GGA-PBE predicts that a (110) slab of rubidium hexafluorosilicate in Fm-3m, No. 225 (slab thickness = 9.2 Å) has an E_vac − E_CBM of 1.63 eV.
PBEsol+D3 predicts that ZnCdAl4Se8 in C2 (remark: doubtful) has a directionally averaged hole effective mass (harmonic mean) of 0.380 mₑ.
HSE06@PBE gives Mo2SeS3 in Cm a calculated band-gap energy of 1.25 eV. Experimentally, Mo2SeS3 (alloy, P63/mmc) has an optical gap of 1.79 eV (1 layer, photoluminescence).
TPSS gives Si substituting for P (site 1 of 2) in silver manganese phosphate in P-1, No. 2 (substitution level 1/4) (remark: doubtful: it includes the strain energy of another functional's geometry) a substitution energy of -0.98 eV.
MACE-MPA-0 (machine-learned potential) gives Hf4Zr2C5N in C2, No. 5 a modulus of rigidity (Hill average) of 200.8 GPa, a Young's modulus E in the Hill approximation of 488.0 GPa, a largest normal-mode wavenumber at the simulation cell's Brillouin-zone center of 673.5 cm^-1 and a mixing energy relative to ZrHf2N3 and ZrHf2C3 in the Immm structure of -36.48 meV atom⁻¹.
PBEsol+D3 predicts that PbHgSe2 in R3m has an electron band mass of 0.37 mₑ.
GGA-PBE predicts that an atomically thin sheet of ordered Zr0.5Ti0.5SeTe has a lattice parameter a of 3.766 Å, a unit-cell parameter b of 6.553 Å and a geometric thickness (center to center of the outermost atoms) of 3.374 Å.
GGA-PBE predicts that Al substituting for Sn (site 1 of 3) in ordered Sn1.5Ge0.5SiN4 in Pm, No. 6 (substitution level 1/6) (remark: doubtful: the moment doesn't fit the electron count, so bands are partly filled on this k-mesh) has a M_tot per cell of 0.880 Bohr magnetons and a largest single-site spin moment (m_max) of 0.195 Bohr magnetons.
HSE06 hybrid DFT gives Al5P3N2 in R3m, No. 160 a calculated Eg (direct) of 0.670 eV.
PBE+D3(BJ) predicts that the neutral S vacancy (site 2 of 4) in ordered Ta0.75Nb0.25S2 in Cm, No. 8 (24-atom supercell) (remark: doubtful) has a density of states N(E) averaged over approximately EF ± 0.4 eV of 0.501 states/eV per atom.
r²SCAN+D3(BJ) gives a (100) slab of Be2CaGe2 in P4/nmm, No. 129 (slab thickness = 8.1 Å) (remark: doubtful: it includes the strain energy of another functional's geometry) an E_surf of 1.20 J m⁻².
LDA+U predicts that the (110) surface of anatase TiO2 in I41/amd (4.0 Å film) has a calculated Eg (direct) of 2.275 eV. As measured, bulk TiO2 (anatase, I41/amd) has a smallest direct gap of 3.98 eV (experiment quoted from earlier work).
GGA-PBEsol predicts that neutral Cu at an interstitial site in ordered GaAs0.5Sb0.5 in P3m1, No. 156 (pure-element reservoirs, 36-atom supercell) has a formation enthalpy of 1.39 eV.
DFT-LDA predicts that a (111) slab of cuprous oxide in Pn-3m, No. 224 (slab thickness = 12.1 Å) has a calculated Eg (direct) of 0.587 eV. In the lab, bulk Cu2O (Pn-3m) shows a band gap of 2.1 eV (direct).
GGA-PBE predicts that N substituting for O (site 2 of 4) in ordered YTa0.5Nb0.5O4 in C2, No. 5 (6.25% N doping) has a lattice parameter a of 7.057 Å, a unit-cell parameter b of 11.10 Å, a cell length c of 5.079 Å, a mean shortest interatomic distance from the doping site of 1.975 Å and a lattice volume change on a per-atom basis of 0.595 %.
DFT-LDA gives C54 titanium digermanide in Fddd, No. 70 a density of states N(E) averaged over approximately EF ± 0.4 eV of 0.364 states/eV per atom.